Computed values

Formula; Symmetry; Case; Method; Remark; Highest phonon wavenumber at q = 0 (without LO–TO splitting) [cm^-1]; measured
anatase titanium(IV) oxide; -; under an applied pressure of 1.5 GPa; PET-OMAD-S (machine-learned potential); without LO-TO splitting; 618; TiO2 (anatase, I41/amd) at ambient pressure: highest zone-centre phonon 639 cm⁻¹ (powder, Raman)
Ni3Cu3Sn2; P-6m2; -; PBEsol; without LO-TO splitting; 251; -
NaCl-type barium monosulfide; -; +2.4% biaxial strain in (001), no Poisson relaxation; PBEsol; without LO-TO splitting; 153; unstrained BaS (Fm-3m): highest zone-centre phonon 150 cm⁻¹ (infrared reflection TO mode)
epsilon-hafnium(II) hydride; I4/mmm; -; PBE; without LO-TO splitting; 1372; -
CuAl3; R-3m; -; PBEsol; without LO-TO splitting; 331; -
SnZnSe2; P-4m2; -; PET-MAD-S 1.6 (machine-learned potential); without LO-TO splitting; 175; -
half-Heusler TiNiSi; -; -; PBE; without LO-TO splitting; 329; -
zinc-blende InP; F-43m; at 4 GPa; LDA; without LO-TO splitting; 323; InP (F-43m): highest zone-centre phonon 304 cm⁻¹ (at room temperature, by Raman scattering, on a single crystal)
δ-TiH2; Fm-3m; -; PBEsol; without LO-TO splitting; 1311; -
B1 hafnium(IV) carbide; -; +3% [001]/[110] shear strain; r2SCAN; without LO-TO splitting; 429; -
half-Heusler hafnium nickel stannide; -; -; PBEsol; without LO-TO splitting; 230; -
fluorite-type scandium(II) hydride; -; -; PET-OMAD-S (machine-learned potential); without LO-TO splitting; 1193; -
CrB-type CaSi; Cmcm; -; PET-OMAD-S (machine-learned potential); without LO-TO splitting; 381; CaSi (Cmcm): highest zone-centre phonon 355.9 cm⁻¹ (film, micro-Raman at room temperature)
Ta3NbC4; P4/mmm; -; PBEsol; without LO-TO splitting; 655; -
HfNbC2; P-3m1; -; PBEsol; without LO-TO splitting; 638; -
Ta2PtAl5; P4/mmm; -; PET-OMAD-S (machine-learned potential); without LO-TO splitting; 336; -
α-hafnium metal; -; under an applied pressure of 4 GPa; PBE; without LO-TO splitting; 109; -
hexagonal close-packed osmium; -; -; LDA; without LO-TO splitting; 227; -
NbC; P-6m2; -; SevenNet-l3i5 (machine-learned potential); without LO-TO splitting; 459; NbC (Fm-3m): zone-centre TO phonon 17 THz (zone-centre optical mode, TO and LO not distinguished)
TaVGe; P3m1; -; r2SCAN; without LO-TO splitting; 296; -
B2NP; P3m1; +1.5% biaxial strain in the (0001) plane; PBEsol; without LO-TO splitting; 962; -
K2PtC2; P-3m1; -; PBE; without LO-TO splitting; 1792; highest zone-centre phonon 1840 cm⁻¹ (powder, Raman)
yttrium hexaboride; Pm-3m; -; PBEsol; without LO-TO splitting; 1369; -
niobium monoarsenide; P-6m2; -; PET-OMAD-S (machine-learned potential); without LO-TO splitting; 275; NbAs (non-centrosymmetric body-centred tetragonal (NbAs type), I41md): highest zone-centre phonon 268.2 cm⁻¹ (single crystal, 300 K, polarized micro-Raman)